Computed values

| formula | space group | system | observed | method | remark | result |
|---|---|---|---|---|---|---|
| indium aluminum nitride In₅AlN₆ | #146 | neutral V(In) center (site 1 of 3), 24-atom cell | - | PBEsol | - | net spin magnetization integrated over the cell 3.001 μB |
| Ti-Nb-Al compound TiNbAl₆ | #12 | neutral V(Al) center (next to 8 Al, 3 Nb and 1 Ti), 24-atom cell | - | r2SCAN+rVV10 | - | electronic DOS in a window of about ±0.4 eV centered on the Fermi energy 0.466 states/eV per atom |
| RhPd2 | P-3m1 | - | - | MACE-MPA-0 (machine-learned potential) | - | average volume per atom 15 Å3/atom |
| cotunnite-type SnCl₂ | - | Al(Sn) center, 12.5% Al | undoped SnCl2 (Pnma): band gap 3.9 eV | HSE06@PBE | - | calculated widest gap in the density of states around EF 1.873 eV; calculated E_gap (HOMO-LUMO) 0.977 eV; net spin magnetization integrated over the cell 1 μB; largest local spin magnetic moment μ_spin 0.136 μB |
| cubic TaC (001) | - | 6.7 Å film | - | revPBE | - | electronic DOS in a window of about ±0.2 eV centered on the Fermi energy 0.309 states/eV per atom |
| Co | #225 | - | Co (cubic close-packed (fcc), nanocrystalline, Fm-3m): ordered moment 1.8 μB (film, 21.6 nm, for Co, 300 K, SQUID magnetometry) | RPBE | - | electronic DOS in a window of about ±0.4 eV centered on the Fermi energy 1.109 states/eV per atom; spin polarization near the Fermi level -67.34 %; largest local spin magnetic moment μ_spin 1.633 μB |
| Ta-W-Mo compound TaW₂Mo₂ | #12 | - | - | PBEsol | - | electronic DOS in a window of about ±0.2 eV centered on the Fermi energy 0.439 states/eV per atom |
| L12 NbCo3 | Pm-3m | Zr substituting for Nb, 1 in 8 | - | PBEsol | - | electronic DOS in a window of about ±0.4 eV centered on the Fermi energy 1.102 states/eV per atom |
| WGeSi (001) | #63 | 11.6 Å film | - | PBE | - | workfunction 4.4 eV |
| silver tungsten oxide Ag₄WO₄ | #139 | - | - | PET-OMat-S (machine-learned potential) | - | average volume per atom 15 Å3/atom |
| rammelsbergite (NiAs2) | Pnnm | (100) surface, 4.7 Å film | - | PBE | doubtful: it includes the strain energy of another functional's geometry | surface energy per unit area 1.3 J/m² |
| TaMoS2Se2 | P3m1 | Cl substituting for S (next to 3 Mo), under -1.5% of biaxial strain in the (0001) plane, 12.5% Cl | - | PBE+D3(BJ) | doubtful: the average over energy may be far from the value at the Fermi level itself, and can even change the other way | electronic DOS in a window of about ±0.4 eV centered on the Fermi energy 0.434 states/eV per atom |
| ordered In₀.₂₅Ga₀.₇₅As | #115 | - | - | LDA | - | a-axis lattice constant 4.037 Å; c 11.47 Å; density ρ 5.540 g/cm^3; mean nearest-neighbour distance 2.458 Å; In–neighbour distance averaged over the 4 closest atoms 2.579 Å |
| W₂MoS₃O₆ | #65 | - | - | PBE | - | average volume per atom 19 Å3/atom |
| molybdenum gallium arsenide MoGaAs | #107 | (100) slab, 6.6 Å film | - | PBEsol | - | mean nearest-neighbour distance 2.609 Å; slab thickness between the outermost nuclei 5.141 Å; shortest interatomic distance d_min 2.531 Å |
| CoCu3 | Pmmm | - | - | PBEsol | - | average volume per atom 11 Å3/atom |